Al$_2$SbF (No. 187) (in the Ga$_2$SbF lattice) was studied in rev-vdW-DF2, where its DOS within ~0.2 eV of E$_F$ equals 0.546 states/eV per atom. Within DFT (PBE), rock-salt BaO is found to have a C$_{44}$ of 36.43 GPa. Experiment gives it a C44 of 34 GPa (single crystal, single-crystal ultrasonics). Within DFT-LDA, indium gallium oxide (InGaO$_3$) (No. 62) (remark: doubtful: it includes the strain energy of another functional's geometry) is found to have an enthalpy of formation of -1.98 eV/atom. Within DFT-LDA, TiTa2NbC4 (Cmmm) (+0.8% biaxial strain in the (001) plane) is found to have a DOS within ~0.2 eV of E$_F$ of 0.324 states/eV per atom, an E$_{strained}$ − E$_{unstrained}$ of 2.804 meV/atom and a ⟨σ$_∥$⟩ (tension positive) of 5.449 GPa. An isolated sheet of LaOBiS$_2$ (biaxial in-plane strain ε = -0.8%) was studied in HSE06@PBE, where its CBM depth below vacuum equals 4.17 eV. Within DFT (PBEsol), AlB$_5$P$_6$ (No. 8) (+0.8% strain applied along the [100] axis) is found to have a calculated smallest valence-to-conduction band gap at the same k-point of 1.380 eV. GdB5C (P4mm) was studied in MACE-MPA-0 (machine-learned potential) (remark: without LO-TO splitting), where its highest optical phonon frequency at Γ equals 1347 cm⁻¹. Within EAM (force field), B2 CoAl (No. 221) (biaxially strained by +1% in the (110) plane, cell otherwise fixed) is found to have an E$_{strained}$ − E$_{unstrained}$ of 2.587 meV/atom and a ⟨σ$_∥$⟩ (tension positive) of 3.710 GPa. Within rVV10, lutetium scandium chloride (LuScCl$_6$) (No. 146) is found to have a calculated band-gap energy of 3.84 eV. Within DFT (PBE), layered LiNbO$_2$ (-0.5% isotropic strain within the (0001) plane) (remark: without LO-TO splitting) is found to have a highest optical phonon frequency at Γ of 692 cm⁻¹. hafnium zirconium oxide (HfZr$_3$O$_8$) (No. 25) (+2% isotropic strain within the (010) plane) was studied in DFT (PBE), where its E$_{strained}$ − E$_{unstrained}$ equals 6.196 meV/atom and its ⟨σ$_∥$⟩ (tension positive) equals 4.021 GPa. Within DFT (PBE), the Sc-V-Mo compound ScVMo$_2$ (No. 10) is found to have a DOS within ~0.2 eV of E$_F$ of 1.055 states/eV per atom and a ⟨v$_F$⟩ of 3.615 10⁵ m/s. Within DFT (PBEsol), niobium phosphide (NbP) (No. 109) (-2% isotropic strain within the (001) plane) is found to have an E$_{strained}$ − E$_{unstrained}$ of 15.03 meV/atom and a ⟨σ$_∥$⟩ (tension positive) of -7.719 GPa. An isolated sheet of AgBiPCl (biaxial in-plane strain ε = +2%) was studied in DFT (PBEsol) (remark: doubtful), where its ionization potential (IP) equals 4.07 eV. Within PET-OMat-S (machine-learned potential), the Co-Cu compound Co$_2$Cu$_3$ (No. 166) (biaxially strained by +1% in the (0001) plane, cell otherwise fixed) is found to have an E$_{strained}$ − E$_{unstrained}$ of 2.705 meV/atom and a ⟨σ$_∥$⟩ (tension positive) of 3.764 GPa. Within DFT (PBE), GaAlAsSb (No. 25) is found to have a polycrystalline shear modulus in the Voigt-Reuss-Hill approximation of 33.24 GPa and a Hill Young's modulus E$_H$ of 82.72 GPa.